Within DFT (PBE), Fe5Co6Pt2Cu in #99 is found to have a net magnetic moment μ of 1.77 Bohr magnetons per atom.
copper(I) chromite (CuCrO2) in #12 was studied in optB88-vdW+U, where its net magnetic moment μ equals 0.00 Bohr magnetons per atom.
YMoFe11 in #44 was studied in DFT (PBE), where its net magnetic moment μ equals 1.60 Bohr magnetons per atom. As measured, YMoFe11 (alloy, I4/mmm) has a saturation moment per atom of 1.508 μB (5 K, high-field magnetization extrapolated to zero field).
Within DFT (LDA), Hf2CoPt3Si4 in #21 (keeping the Hf2CoNi3Si4 lattice) (remark: doubtful: the smearing may have much effect on the result) is found to have a net magnetic moment μ of 0.00 Bohr magnetons per atom.